Simulation summary

Q: What does HSE06+D3(BJ) give for a Se substitutional on Te in GeBiTe3 (P-31m) (1 out of 18)?
A: The calculated widest gap near the Fermi level is 0.927 eV and the calculated gap between filled and empty levels is 0.927 eV.

Q: What does r²SCAN give for neutral Rb on the Ag site in FrRb2Ag3Sb2 (R-3m) (32-atom supercell) (remark: doubtful: the cell, or its vacuum, may be too small for this result)?
A: The calculated widest gap near the Fermi level is 0.450 eV and the calculated gap between filled and empty levels is 0.450 eV.

Task: estimate the HSE result for Se substituting for In in wurtzite InAs (P63mc) (1 in 18) (remark: doubtful: the moment doesn't fit the electron count, so bands are partly filled on this k-mesh).
Answer: calculated widest gap near the Fermi level 0.382 eV, calculated gap between filled and empty levels 0.000 eV, net spin moment of the cell 0.750 μB and largest spin moment on one atom 0.210 μB
When InAs (wurtzite, P63mc) is measured, the band gap is 0.44 eV (nanostructure, 300 K, polarized photocurrent spectroscopy).

Task: estimate the GGA-PBEsol result for BaCu3O4 (Cmmm).
Answer: calculated widest gap near the Fermi level 0.542 eV and calculated gap between filled and empty levels 0.542 eV

Q: What does DD-r²SCANH give for a Ta substitutional on Cu in delafossite copper aluminum oxide (R-3m) (Ta doping level: 11.1%) (remark: doubtful)?
A: The calculated widest gap near the Fermi level is 1.473 eV.

Q: What does DD-r²SCANH give for a Te substitutional on Sn in LiNbO3-type zinc metastannate (1 out of 8)?
A: The calculated widest gap near the Fermi level is 2.847 eV and the calculated gap between filled and empty levels is 2.847 eV.
Experiment gives undoped ZnSnO3 (R3c) a band gap of 3.4 eV.

Task: estimate the HSE result for silver indium telluride (P-4m2).
Answer: calculated widest gap near the Fermi level 0.752 eV and calculated gap between filled and empty levels 0.752 eV
Experiment gives AgInTe2 (I-42d) a band gap of 0.93 eV.

Task: estimate the AM05 result for an As substitutional on Se in Al2Se2Te (I41md) (1 out of 16).
Answer: calculated widest gap near the Fermi level 1.842 eV and calculated gap between filled and empty levels 0.223 eV

Q: What does LDA+U give for a Sn substitutional on Cu in copper metasilicate (P21/m) (1 out of 6) (remark: not the ground state)?
A: The calculated widest gap near the Fermi level is 0.987 eV and the calculated gap between filled and empty levels is 0.000 eV.
In experiments on undoped CuSiO3 (dehydrated dioptase, R-3), the band gap is 3.52 eV (powder, 300 K, UV-VIS reflectance).

Task: estimate the HSE result for zinc orthotitanate (Fd-3m).
Answer: calculated widest gap near the Fermi level 5.098 eV and calculated gap between filled and empty levels 5.098 eV
Experiment gives Zn2TiO4 (Fd-3m) an optical gap of 3.44 eV (cubic inverse spinel, direct Tauc plot, phase assigned within multiphase powder, diffuse reflectance Tauc plot).

Q: What does LDA give for As substituting for O (site 7 of 7) in Zn3Mo2O9 (P21/m) (1 in 18) (remark: doubtful)?
A: The calculated widest gap near the Fermi level is 1.297 eV.

Q: What does HSE give for lithium triniobate (Cmcm)?
A: The calculated widest gap near the Fermi level is 4.221 eV and the calculated gap between filled and empty levels is 4.221 eV.
In experiments on LiNb3O8 (P21/c), the band gap is 3.71 eV (powder, diffuse reflectance).

Q: What does GW (G0W0@r²SCAN) give for a Pt substitutional on Al in wurtzite aluminum nitride (1 out of 36) (remark: doubtful)?
A: The calculated widest gap near the Fermi level is 2.145 eV.
Experimentally, undoped AlN (hexagonal, P63mc) has a band gap of 6.0 eV.

Task: estimate the HISS result for Ga substituting for Mg in MgZnS2 (P-4m2) (1 in 8).
Answer: calculated widest gap near the Fermi level 3.070 eV, calculated gap between filled and empty levels 0.631 eV, net spin moment of the cell 1 μB and largest spin moment on one atom 0.287 μB

Q: What does LDA give for β-silver gallium oxide?
A: The calculated widest gap near the Fermi level is 0.222 eV and the calculated gap between filled and empty levels is 0.222 eV.
In the lab, AgGaO2 (Pna21) shows a band gap of 2.18 eV (β, cristobalite structure).

Q: What does revPBE0 give for a neutral O interstitial defect in ZnAt2 (I-42d) (30-atom supercell)?
A: The calculated widest gap near the Fermi level is 3.072 eV and the calculated gap between filled and empty levels is 3.072 eV.

Q: What does DD-RSH-CAM give for a neutral Zn-site vacancy (site 2 of 3) in Sc2Zn3O6 (R3m) (44-atom supercell) (remark: doubtful)?
A: The calculated widest gap near the Fermi level is 2.825 eV and the calculated gap between filled and empty levels is 2.825 eV.

Task: estimate the r²SCAN+D3(BJ) result for a Be substitutional on Se (site 1 of 2) in 3R-indium monoselenide (1 out of 14).
Answer: calculated widest gap near the Fermi level 0.543 eV and calculated gap between filled and empty levels 0.368 eV
In experiments on undoped InSe (γ, R3m), the band gap is 1.26 eV (single crystal, 300 K, direct).

Q: What does GGA-PBEsol give for a neutral Cd-site vacancy (site 3 of 4) in Cd4ZnS4Se (Cm) (30-atom supercell)?
A: The calculated widest gap near the Fermi level is 0.965 eV and the calculated gap between filled and empty levels is 0.000 eV.

Q: What does LDA give for a Ga substitutional on Se (site 1 of 2) in selenium disulfide (P1) (1 out of 12) (remark: doubtful: it relaxed to a cell whose proportions differ from the given one's by over 8%)?
A: The calculated widest gap near the Fermi level is 0.469 eV and the calculated gap between filled and empty levels is 0.067 eV.

Q: What does GGA-PBEsol give for La substituting for Ba in Ba3Cr2S6 (R-3c) (1 in 12) (remark: not the ground state; doubtful: the moment doesn't fit the electron count, so bands are partly filled on this k-mesh)?
A: The calculated widest gap near the Fermi level is 0.283 eV and the calculated gap between filled and empty levels is 0.000 eV.

Task: estimate the HSE result for a Cl substitutional on Te (site 2 of 4) in Hg2ZnSTe2 (Cm) (1 out of 12).
Answer: calculated widest gap near the Fermi level 0.244 eV and calculated gap between filled and empty levels 0.000 eV

Task: estimate the GW (G0W0@HSE06) result for a S substitutional on O in silver metaborate (I-42d) (1 out of 16).
Answer: calculated widest gap near the Fermi level 2.594 eV and calculated gap between filled and empty levels 2.594 eV

Task: estimate the HSE06+D3(BJ) result for a Bi substitutional on S in 1T-hafnium disulfide (P-3m1) (1 out of 18).
Answer: calculated widest gap near the Fermi level 0.253 eV and calculated gap between filled and empty levels 0.000 eV
In the lab, undoped HfS2 (P-3m1) shows a band gap of 2.0 eV (indirect).

Q: What does r²SCAN50 give for Sr substituting for Lu in Lu2Sn2O7 (Fd-3m) (1 in 8) (remark: doubtful: the moment doesn't fit the electron count, so bands are partly filled on this k-mesh)?
A: The calculated widest gap near the Fermi level is 6.707 eV, the calculated gap between filled and empty levels is 0.000 eV, the net spin moment of the cell is 0.500 μB and the largest spin moment on one atom is 0.064 μB.

Q: What does GW (G0W0@r²SCAN) give for Na3CoO2 (P42/mnm)?
A: The calculated widest gap near the Fermi level is 1.370 eV and the calculated gap between filled and empty levels is 1.370 eV.

Task: estimate the B1WC result for a neutral Se vacancy (site 8 of 8) in In7GaSe8 (P3m1) (48-atom cell).
Answer: calculated widest gap near the Fermi level 1.147 eV and calculated gap between filled and empty levels 1.147 eV

Task: estimate the r²SCAN result for a Sn substitutional on Al in Ag2GaAlSe4 (I-4) (1 out of 4).
Answer: calculated widest gap near the Fermi level 0.653 eV and calculated gap between filled and empty levels 0.000 eV

Task: estimate the HSE result for a neutral Se-site vacancy (next to 2 Cr and 1 Se) in CrAuSe4 (P2/m) (24-atom supercell).
Answer: calculated widest gap near the Fermi level 0.275 eV, calculated gap between filled and empty levels 0.275 eV, net spin moment of the cell 0.000 μB and largest spin moment on one atom 3.238 μB

Task: estimate the HSE result for a Ba substitutional on K in Cs2KRhF6 (Fm-3m) (1 out of 4).
Answer: calculated widest gap near the Fermi level 3.080 eV, calculated gap between filled and empty levels 0.000 eV, net spin moment of the cell 1 μB and largest spin moment on one atom 0.269 μB

Task: estimate the HISS result for CaScAsO (Pmma).
Answer: calculated widest gap near the Fermi level 0.824 eV and calculated gap between filled and empty levels 0.824 eV

Q: What does rVV10 give for a neutral Se-on-S antisite (site 2 of 2) in Pb4S3Se (R-3m) (32-atom cell)?
A: The calculated widest gap near the Fermi level is 0.293 eV and the calculated gap between filled and empty levels is 0.293 eV.